{"compound": "BaMnZnF6", "space_group": "P312", "method": "mBEEF", "largest local spin magnetic moment μ_spin [μB]": 4.639}
{"compound": "PrRbSe₂", "space_group": "R-3m", "system": "(10-10) plane strained biaxially by +2.4%", "method": "HSE06", "largest local spin magnetic moment μ_spin [μB]": 1.913}
{"compound": "CuSiO₃", "space_group": "Pmma", "system": "(001) plane strained biaxially by -0.8%", "method": "r²SCAN+D3(BJ)", "remark": "not the ground state", "largest local spin magnetic moment μ_spin [μB]": 0.694, "total energy per atom referenced to zero strain [meV atom⁻¹]": 0.957, "half-trace of the in-plane stress tensor (compression negative) [GPa]": -1.518}
{"compound": "GaV₃O₈", "space_group": "Cm", "system": "ferromagnetic configuration", "method": "HSE06", "largest local spin magnetic moment μ_spin [μB]": 1.002}
{"compound": "FeLiBr₂I₂", "space_group": "C2", "system": "(001) plane strained biaxially by +0.75%", "method": "rSCAN", "largest local spin magnetic moment μ_spin [μB]": 3.716}
{"compound": "Pd₃Co", "space_group": "P4/nmm", "experiment": "Pd3Co (alloy, Fm-3m): ordered moment = 2 μB (for Co, neutron diffuse scattering)", "method": "LDA", "remark": "doubtful", "largest local spin magnetic moment μ_spin [μB]": 1.800}
{"compound": "CuRbCs₂F₆", "space_group": "Fm-3m", "method": "PBEsol", "largest local spin magnetic moment μ_spin [μB]": 1.086}
{"compound": "TiFe2Sn", "space_group": "P4/mmm", "system": "on the lattice of TiFe2Al", "method": "PBEsol", "largest local spin magnetic moment μ_spin [μB]": 0.000}
{"compound": "rosiaite-type NiSb₂O₆", "system": "P = 4.5 GPa", "experiment": "NiSb2O6 (P42/mnm) at ambient pressure: ordered moment = 1.6 μB (for Ni, 1.5 K, neutron powder diffraction)", "method": "LDA", "largest local spin magnetic moment μ_spin [μB]": 1.594}
{"compound": "GaNiF₅", "space_group": "Immm", "system": "cell parameters taken from ZnGaF₅", "method": "HLE17", "largest local spin magnetic moment μ_spin [μB]": 1.767}
{"compound": "MnCrF5", "space_group": "C2/c", "method": "AK13", "largest local spin magnetic moment μ_spin [μB]": 4.701}
{"compound": "NiBa₂F₆", "space_group": "P-3m1", "experiment": "NiBa2F6 (tetragonal, I4/mmm): ordered moment = 1.9 μB (for Ni, 4.2 K)", "method": "r²SCAN+SOC", "largest local spin magnetic moment μ_spin [μB]": 1.743, "maximum absolute m_orb over all atomic sites [μB]": 0.085}
{"compound": "AlCr₂LuO₆", "space_group": "R3", "method": "r²SCAN+rVV10", "largest local spin magnetic moment μ_spin [μB]": 2.583}
{"compound": "NiCl₃", "space_group": "R-3c", "method": "PBEsol+SOC", "largest local spin magnetic moment μ_spin [μB]": 0.472, "maximum absolute m_orb over all atomic sites [μB]": 0.041}
{"compound": "CuRuBr6", "space_group": "C2/m", "method": "mTASK", "largest local spin magnetic moment μ_spin [μB]": 1.514}
{"compound": "Cu₃Mn₃Se₈", "space_group": "R-3m", "system": "↑↑↓", "method": "LDA", "largest local spin magnetic moment μ_spin [μB]": 2.249, "energy relative to the solution from a ferromagnetic initial guess [meV per Mn atom]": 37.40}